Simulation summary

Ag6CaGe2 (#123), with the lattice vectors of CaAg6Sn2 / r2SCAN / N(E) within ~0.2 eV of EF: 0.271 states/eV per atom / Voigt–Reuss–Hill shear modulus: 16.52 GPa / E_VRH: 43.95 GPa / single-crystal elastic constant C11: 75.34 GPa / single-crystal elastic constant C13: 35.79 GPa / single-crystal elastic constant C33: 70.25 GPa
AuNiSn (P-62m), +1.6% biaxial strain in the (11-20) plane / PET-OMAD-S (machine-learned potential) / volume: 16.6 Å³/atom
GaIn2Mg3Ba3 (#189), biaxially strained by +1% in the (11-20) plane / r2SCAN / unit-cell edge length a: 8.217 Å / unit-cell parameter c: 5.138 Å / mass per unit volume: 4.378 g cm⁻³ / avg. NN distance rNN: 3.262 Å / minimum first-shell distance around Ba: 3.423 Å / d_max from Ba to its first coordination shell: 4.286 Å
NbZrSi (#189) / PBEsol (remark: without LO-TO splitting) / highest optical phonon frequency at Γ: 425 1/cm
CuNiLaNaAs2 (#187), biaxially strained by +0.8% in the (0001) plane / PBEsol / N(E) within ~0.4 eV of EF: 0.545 states/eV per atom / strain-induced change in total energy: 1.608 meV per atom / half-trace of the in-plane stress tensor (compression negative): 1.568 GPa
Hf6RhPb2 (P-62m), +2% uniaxial strain along [0001] / r²SCAN-L / N(E) within ~0.2 eV of EF: 0.817 states/eV per atom
TaLaSr2O6 (#12) / r2SCAN / direction-averaged hole mass mh (harmonic mean): 3.225 m_e
TiWSi2C4 (#156), P3m1 atomic arrangement with 30% mixed pairs / PBEsol / heat of formation: 0.07 eV/atom
TaIr3Ga2 (P4/mmm), at 5 GPa / PBEsol / volume: 14.1 Å³/atom
AlFeMnMo (#216) / PBEsol+DMFT / maximum PM-phase persistent d-shell moment: 0.133 μB / largest instantaneous d-shell magnetic moment: 1.855 μB / quasiparticle mass enhancement: 1.286
CdZn5B2P2O14 (#1) / HSE06+BSE / BSE refractive index at 589 nm: 1.829
In3BP4 (#44), biaxially strained by +1.2% in the (001) plane / PET-MAD-S 1.6 (machine-learned potential) / strain-induced change in total energy: 1.107 meV per atom / half-trace of the in-plane stress tensor (compression negative): 0.612 GPa
GdInS2 (R-3m) / MS-B86bl / volume: 26.8 Å³/atom
Ti2Si2O7 (C2/m) / vdW-DF-cx / net magnetization: 0.18 μB per atom
Na2CdZnF6 (Fm-3m) / r2SCAN / average electron effective mass: 0.49 m_e
Ti3Al (P63/mmc) / r2SCAN / volume: 16.6 Å³/atom [lab value: volume = 16.72 Å³/atom (300 K, diffraction)]
BaP2O4H4 (Ccce), +0.5% uniaxial strain along [001] / DD-r²SCANH / theoretical lowest direct bandgap: 8.533 eV
CuSc4SeS2 (#10) / MACE-MPA-0 (machine-learned potential) / heat of formation: -1.36 eV/atom
Hg2MgS3 (#9) / revTPSS / average electron effective mass: 0.12 m_e
FePd (R-3m) / MACE-MPA-0 (machine-learned potential) / Voigt–Reuss–Hill shear modulus: 64.11 GPa / E_VRH: 170.1 GPa / E − E(CsCl-type): -48.37 meV per atom / Poisson's ratio (Hill): 0.327 / aggregate compressional wave velocity VP: 5.103 km/s / transverse elastic wave velocity in the polycrystal: 2.589 km/s
Pt3Mo (#194) / HSE06 / transverse elastic wave velocity in the polycrystal: 2.452 km/s / Debye characteristic temperature from elastic data: 331.6 K
AuScTe2 (#166) / r2SCAN / volume: 26.4 Å³/atom
CuK4Cl5 (#160) / r2SCAN / heat of formation: -1.69 eV/atom
Hf2GeSiO8 (P-4m2), +1% biaxial strain in the (001) plane / PBEsol / average electron effective mass: 0.58 m_e
CsHTe (#11), 2 GPa / PBEsol+D3(BJ)-ATM+SOC / theoretical energy gap: 0.84 eV
defect chalcopyrite In2HgSe4 / PBEsol / mass per unit volume: 6.264 g cm⁻³ / avg. NN distance rNN: 2.615 Å / unit-cell edge length a: 5.853 Å / unit-cell parameter c: 11.55 Å / average Se-site bond length (3 nearest neighbors): 2.628 Å [lab value: density = 6.3 g/cm³ (defect chalcopyrite), a = 5.764, c = 11.8 Å (defect chalcopyrite, 298 K)]
Al4NPSb2 (#160), with the lattice vectors of Ga4NPSb2 / r2SCAN / N(E) within ~0.2 eV of EF: 0.092 states/eV per atom
C9H8INO2S (#2) / r²SCAN+D3(BJ) / d_max from H to its first coordination shell: 1.092 Å
Sn2Pd2Nd (#139), -3% uniaxial deformation along [100], cell otherwise fixed / PBEsol+SOC (remark: doubtful) / N(E) within ~0.2 eV of EF: 1.932 states/eV per atom
C12H36Br2P4Tc (#121), 3 GPa / rVV10 / volume: 8.4 Å³/atom
La4SbP2S (#10) / r2SCAN / N(E) within ~0.2 eV of EF: 0.299 states/eV per atom / Voigt–Reuss–Hill shear modulus: 42.17 GPa / E_VRH: 105.6 GPa / Poisson's ratio (Hill): 0.252 / aggregate compressional wave velocity VP: 4.812 km/s / transverse elastic wave velocity in the polycrystal: 2.772 km/s
AuAg2Sb4 (C2/m) / PET-OMAD-S (machine-learned potential) (remark: without LO-TO splitting) / highest optical phonon frequency at Γ: 137 1/cm